First-principles data

Formula  Symmetry  Case  expt.  Theory  Result
rhombohedral Bi2 Sn1 Zn1  R3m  -  -  PET-MAD-S 1.6 (machine-learned potential)  elastic stiffness constant C44 13.62 GPa; polycrystalline Poisson's ratio ν (Hill average) 0.298; polycrystalline longitudinal sound velocity 2.863 km s⁻¹; polycrystalline shear wave velocity 1.535 km s⁻¹; θD from the mean sound velocity 156.6 K
rhombohedral C1 In2 Te1  R3m  ε_biax = -1% in the (0001) plane  -  DFT-PBEsol  strain component in the direction normal to (0001) 0.492 %
monoclinic Cd2 Mg1 O5 Zn2  C2/m  -0.75% strain applied along the [100] axis  -  MACE-MPA-0 (machine-learned potential)  average volume per atom 11.5 Å³ per atom
cubic SbNa3  Fm-3m  -  SbNa3 (α, P63/mmc): band gap 1.1 eV  HSE06@PBE  calculated energy band gap 1.08 eV
tetragonal ordered HgSe0.2Te0.8  I4/mmm  -  -  DFT (r2SCAN)  density 9.595 g/cm³; ⟨dNN⟩ 2.933 Å; unit-cell parameter a 4.259 Å; c 30.39 Å; average Hg-site bond length (6 nearest neighbors) 3.021 Å
ordered W0.5Mo0.5S2  -  two-dimensional structure, +3% in-plane uniaxial strain perpendicular to the shortest lattice vector, other dimensions fixed  -  DFT-PBEsol  ionization potential (IP) 5.83 eV
orthorhombic O4 Si1 Ti1  Pmn2_1  -  -  WC  calculated direct band gap 1.635 eV
alpha-quartz SiO2  P3_221  -  SiO2 (P42/mnm): optical gap 8.75 eV (single crystal, 290 K, optical absorption threshold)  DFT-PBEsol  calculated direct band gap 5.991 eV
Se2 Zr1  -  two-dimensional structure  -  DFT-PBEsol  E_vac − E_CBM 5.20 eV
rhombohedral ordered Sn0.5Ge0.5P  R3m  -  -  optB86b-vdW  average electron effective mass 0.33 m_e
orthorhombic Hg1 S2 Se1 Zn2  Imm2  -  -  Stillinger-Weber (force field)  average volume per atom 22.4 Å³ per atom
trigonal ordered Cd0.8Hg0.2Se  P3m1  P3m1 chemical order, 10% hetero-pairs  -  DFT (r2SCAN)  E_form -0.65 eV atom⁻¹